Compound & Space group & Method & Remark & Result & experiment \\
\hline
SrMn4Bi5 & P6_3/mmc, no. 194 & r²SCAN & the magnetic order is undecided & largest atomic moment 4.15 μB; magnetisation 0.67 T; size of the spin polarisation at Fermi level 55 %; lead of parallel spins over the best other order 3 meV per magnetic atom & - \\
MgFeSiO4 & Imm2 & GGA-PBEsol & - & largest atomic moment 3.30 μB; magnetisation 0.00 T; lead of parallel spins over the best other order -12 meV per magnetic atom & - \\
manganese(III) oxide & C2/c, no. 15 & r²SCAN & - & largest atomic moment 3.22 μB; magnetisation 0.00 T; lead of parallel spins over the best other order -65 meV per magnetic atom & Mn2O3 (Pbca): ordered moment = 3.5 μB (for Mn, 2 K, neutron powder diffraction) \\
NiMo2O7 & C2/c, no. 15 & r²SCAN & the magnetic order is undecided & largest atomic moment 1.63 μB; magnetisation 0.21 T; lead of parallel spins over the best other order -0.3 meV per magnetic atom & - \\